Calculated properties

Crystal  Space group  Case  measured  Functional  Remark  Highest zone-center phonon frequency [cm⁻¹]
TiRh3  Pm-3m  -  -  HSE06  without LO-TO splitting  234
cubic lanthanum iron oxide  Pm-3m, no. 221  -  LaFeO3 (Pnma): highest zone-centre phonon = 642 cm⁻¹ (at 80 K, by Raman scattering, on a powder)  BLYP  without LO-TO splitting  585
In3AlAs2Sb2  Cmm2  +1% uniaxial strain along [010], other dimensions held  -  BEEF-vdW  doubtful: differences from other cells or methods may come from unequal k-meshes, smearings or other settings; without LO-TO splitting  286
potassium platinum phosphide (K2PtP2)  Cmcm, no. 63  -  -  HSE06  without LO-TO splitting  518